Crystal  Symmetry  System  Theory  Remark  Result  experimental value
jadarite (NaLiHSiB₃O₈)  -  -  AM05  -  lattice parameter along the a axis 6.811 Å; b-axis lattice constant 13.953 Å; unit-cell edge length c 7.772 Å; unit cell parameter beta 124.57 degrees  -
LaB₄ (lanthanum tetraboride)  P4/mbm  -  r²SCAN  -  volume per atom 11.2 A^3/atom  volume = 11.21 Å³/atom (diffraction)
LaPt  Cmcm  -  r2SCAN+D3  -  lattice parameter along the a axis 3.960 Å; b-axis lattice constant 11.101 Å; unit-cell edge length c 4.520 Å  a = 3.974, b = 11.037, c = 4.558 Å (on the paper's own axes)
skutterudite CeFe₄P₁₂  -  -  PBE0  -  bulk modulus B 165 GPa  bulk modulus = 162 GPa (filled skutterudite, high-pressure X-ray diffraction)
chalcanthite (CuSO₄·5H₂O)  -  -  r2SCAN0  -  lattice parameter along the a axis 5.942 Å; b-axis lattice constant 6.042 Å; unit-cell edge length c 10.635 Å; unit cell angle ∠(b, c) 77.19 degrees; unit cell parameter beta 82.38 degrees; γ 72.44 degrees  a = 5.968, b = 6.096, c = 10.637 Å (single crystal, 100 K, single-crystal X-ray diffraction, on the paper's own axes)
cubic lutetium oxide  -  -  PBE+D3  -  lattice parameter along the a axis 10.382 Å  a = 10.39 Å (D5_3 (bixbyite type), diffraction)
CuH (copper hydride)  P6₃mc  -  BLYP  -  formation energy per atom 0.17 eV/atom  formation enthalpy = 5.1 kcal/mol (298 K)
Heusler Rh₂MnGe  Fm3̄m  -  PBE0  -  volume per atom 13.8 A^3/atom  -
Tl₂Cu₂SnS₄  Ibam  geometry: r2SCAN  CAM-B3LYP  -  theoretical band gap 3.57 eV  band gap = 1.4 eV (powder)
CuHg(SeO₃)₂  P2₁/c  -  optB88-vdW  -  m_spin(Cu) 0.58 Bohr magnetons  -
LiV3O8  P21/m  -  B3LYP  -  theoretical band gap 3.25 eV  -
altaite (lead telluride)  -  cell and ions relaxed in r2SCAN+rVV10  r2SCAN+rVV10 with independent particles and r2SCAN+rVV10's gap  at long wavelengths  real part of the refractive index 4.82; optical anisotropy Δn 0.000  refractive index = 5.7 (rock salt, 300 K)
marcasite-type chromium diantimonide  -  -  HSEsol  -  formation energy per atom -0.13 eV/atom  -
forsterite (magnesium orthosilicate)  -  -  rev-vdW-DF2  -  polycrystalline shear modulus G 78.1 GPa; aggregate Young's modulus 194 GPa; ν (polycrystalline) 0.238; C11 193 GPa; C12 69.0 GPa; C13 64.5 GPa  shear modulus = 81.2 GPa (olivine, single crystal, 298 K, Hill average of single-crystal constants, resonance), Young's modulus = 198 GPa (296 K, from the bulk modulus and Poisson's ratio measured by Chung), Poisson's ratio = 0.239 (orthorhombic, polycrystal, 293 K, isotropic average from single-crystal data)
CoGa₂O₄ (cobalt gallate)  Imma  -  revPBE+D3  D3 may have made this false  m_spin(Co) 2.46 Bohr magnetons  -
La2MgTiO6  P21/c  on the r2SCAN structure  HSE06 with spin-orbit coupling  -  theoretical smallest direct gap 4.92 eV  -